| formula | space group | case | observed | theory | calculated min. direct gap [eV] |
|---|---|---|---|---|---|
| Fr<sub>2</sub>RbH<sub>3</sub> | I4/mmm, tetragonal | -1% biaxial strain in the (100) plane | - | r2SCAN | 2.517 |
| Ga<sub>3</sub>P<sub>2</sub>Sb | I-4m2, tetragonal | +0.8% biaxial strain in the (001) plane | Ga3P2Sb (alloy, F-43m): band gap = 1.65 eV (film) | HSE06 | 1.206 |
| AcInTe2 | P21/m | - | - | HSE06 | 1.841 |
| MgCN<sub>2</sub> | R-3m, rhombohedral | at 8 GPa | - | HSE06@PBE | 6.106 |
| SnNb2O6 | C2/c | -4.5% biaxial strain in the (001) plane, other dimensions held | - | DD-PBE0 | 2.375 |
| beta-SrBr<sub>2</sub> | Fm-3m, cubic | - | - | r2SCAN | 4.995 |
| ScInSe2 | P63/mmc | -2% biaxial strain in the (0001) plane | - | GW (G0W0@HSE06) | 2.404 |
| Ag<sub>2</sub>CdGeS<sub>4</sub> | I-4, tetragonal | - | Ag2CdGeS4 (Pna21): band gap = 2.32 eV (UV/vis/NIR diffuse reflectance) | DD-RSH-CAM | 2.466 |